We ran PET-OMat-S (machine-learned potential) on ScCu5 (F-43m) and found that its GH is 39.39 GPa, its Young's modulus (Voigt–Reuss–Hill average) is 106.3 GPa, its elastic constant C11 is 161.8 GPa, its elastic constant C12 is 96.09 GPa, its elastic constant C44 is 44.46 GPa and its ν (Hill average) is 0.350.
We ran WC on an Y atom occupying a vanadium lattice site (Y_V) in MAX-phase V2GaC (doped with 6.25% yttrium) and found that its density of states N(E) averaged over approximately EF ± 0.4 eV is 0.573 states/eV per atom.
When a neutral Cu interstitial (Cu_i) in Ge3 P4 (P-43m, No. 215) (28-atom supercell, Ge-rich conditions) is calculated with DFT (LDA) (remark: doubtful: it includes the strain energy of another functional's geometry), the defect formation energy is -1.02 eV.
We ran rVV10 on a N atom occupying a S lattice site (N_S) in 1T-NbS2 (1/18 substitution) and found that its energy of substitution is 0.83 eV.
When Be1 Ge1 N2 (Pna21, No. 33) is calculated with HISS+SOC, the calculated bandgap is 6.05 eV. When Be1 Ge1 N2 (Pmc21) is measured, the band gap is 4.9 eV (powder, diffuse reflectance).
We ran DFT-PBEsol on ordered Mg0.5Hg0.5Se (Cm, No. 8) and found that its bulk modulus B0 is 49 GPa.
When Al1 Ga1 Hf4 S1 (P-1, No. 2) is calculated with PET-OMAD-S (machine-learned potential), the E_f is -0.74 eV per atom.
We ran HISS on the Hg1 Na1 P1 S4(100) surface (I-4, No. 82) (slab thickness = 9.5 Å) (remark: doubtful: the cells may differ in a second way, such as a distortion that only some of them made, so their differences needn't come from the stated change) and found that its calculated bandgap is 4.02 eV.
When a Ga atom occupying an Al lattice site (Ga_Al) (next to 12 Sc) in Al3 Sc5 (C2/m, No. 12) (1/12 substitution) is calculated with HISS, the density of states N(E) averaged over approximately EF ± 0.4 eV is 0.568 states/eV per atom.
When YNi2B2C (I4/mmm) is calculated with DFT-r2SCAN, the density of states N(E) averaged over approximately EF ± 0.2 eV is 0.482 states/eV per atom.
We ran r2SCAN+SOC on a neutral Al vacancy in Ag4Al3 (R3) (28-atom cell) and found that its density of states N(E) averaged over approximately EF ± 0.4 eV is 0.266 states/eV per atom.
We ran r2SCAN+D3(BJ)-ATM on the F6 Fr2 Lu1 Rb1(110) surface (Fm-3m, No. 225) (slab thickness = 13.6 Å) and found that its surface energy per unit area is 0.34 J/m2.
When the Al3 In2 Rh1 Y3(10-10) surface (P-62m, No. 189) (slab thickness = 6.2 Å) is calculated with optB88-vdW (remark: doubtful), the density of states N(E) averaged over approximately EF ± 0.2 eV is 1.008 states/eV per atom.
We ran DFT-r2SCAN on a neutral vacancy on the Mg sublattice (V_Mg) (next to 3 Ge, 1 Ir, 4 Mg and 3 Pd) in Ge2 Ir1 Mg4 Pd1 (P-6m2, No. 187) (32-atom simulation cell) and found that its density of states N(E) averaged over approximately EF ± 0.4 eV is 0.235 states/eV per atom.
When the wurtzite MgS(11-20) surface (P63mc, No. 186) (slab thickness = 10.1 Å) is calculated with DFT-HSE06, the ionization energy is 7.15 eV.
When a Ga atom occupying a Si lattice site (Ga_Si) in Hf1 Rh4 Si1 Zn2 (P4/mmm, No. 123) (1/4 substitution) is calculated with DFT-HSE06, the density of states N(E) averaged over approximately EF ± 0.4 eV is 0.167 states/eV per atom.
When a Na atom occupying a Zr lattice site (Na_Zr) (17-fold site) in C1 Sb3 Zr5 (P63/mcm, No. 193) (1/20 substitution) is calculated with r2SCAN+SOC, the density of states N(E) averaged over approximately EF ± 0.4 eV is 0.460 states/eV per atom.
We ran DFT-PBEsol on Cu1 Rb5 Sb2 (R-3m, No. 166) and found that its calculated bandgap is 0.69 eV.
When Pb4 Sn1 Te5 (Immm, No. 71) is calculated with DFT-PBEsol (remark: doubtful), the average electron effective mass is 0.12 m_e.
We ran PBEsol+DMFT on Ni substituting for V (site 1 of 4) in ZrTiV2N4 (R3m) (25% Ni) and found that its largest long-lived d-shell local moment in the paramagnetic state is 1.728 μB and its maximum short-time (τ = 0) d-shell moment is 1.996 μB.
When ordered Sn0.25Ge0.75O2 (P2/m, No. 10) is calculated with TASK, the calculated largest spacing between adjacent energy levels near the Fermi level is 2.830 eV and the calculated energy separation between the highest filled and lowest empty states is 2.830 eV.
When Sn substituting for S (site 2 of 3) in Cu2C3S3 (P-1) (1 in 12) is calculated with DFT-HSE06, the energy of substitution is 1.30 eV.
We ran EAM (force field) on Ag6 Pt7 (R-3m, No. 166) and found that its atomic volume is 16.1 A^3/atom.
We ran mBEEF on YCoRuGe2 (I-4m2) and found that its density of states N(E) averaged over approximately EF ± 0.4 eV is 0.421 states/eV per atom.
We ran PET-MAD-S 1.6 (machine-learned potential) on Mo9 Ta2 (P-1, No. 2) and found that its bulk modulus B0 is 176 GPa.
We ran DFT-PBEsol on the (11-20) surface of In2GaPSb2 (P3m1) (4.4 Å film) and found that its CBM depth below vacuum is 3.74 eV.
When the Hf3 N4 Sc2(10-11) surface (P-3m1, No. 164) (slab thickness = 10.8 Å) is calculated with HSE12s, the E_vac − EF is 3.41 eV.
When Al2 Te5 (C2/m, No. 12) is calculated with r2SCAN+D3(BJ), the lattice parameter a is 13.72 angstrom, the unit cell dimension b is 4.162 angstrom and the c-axis length is 9.957 angstrom. Experimentally, it has a = 13.593, b = 4.153, c = 9.839 Å (cell quoted from ICSD 78941, on the paper's own axes).
We ran PET-OMat-S (machine-learned potential) on Cu2 S1 Se3 Si1 Zn1 (Cm, No. 8) (remark: without LO-TO splitting) and found that its highest-frequency Γ mode without LO–TO splitting is 432 1/cm.
We ran DFT-HSE06 on a neutral As antisite on the P site (As_P) (site 3 of 4) in ordered Ga0.125Al0.875P0.5As0.5 (P1, No. 1) (pure-element reservoirs, 32-atom supercell) (remark: doubtful: it includes the strain energy of another functional's geometry) and found that its defect formation energy is 0.22 eV.
When the full-Heusler TiNi2Sn(110) surface (slab thickness = 8.5 Å) is calculated with DFT-r2SCAN, the surface energy per unit area is 1.56 J/m2.
We ran MS-PBEl on the Ni5 Ti1(010) surface (Cmmm, No. 65) (slab thickness = 10.5 Å) and found that its density of states N(E) averaged over approximately EF ± 0.2 eV is 1.078 states/eV per atom.